Computed values

zinc-blende InSb (F-43m), -1.2% uniaxial strain along [001] | DFT-PBEsol | volume: 35 Å³ per atom [measured: unstrained InSb (F-43m): volume 33.85 Å³/atom (diffraction)]
CaScSe2 (P4/mmm, no. 123) | RPA@r2SCAN | energy of formation: -1.9 eV per atom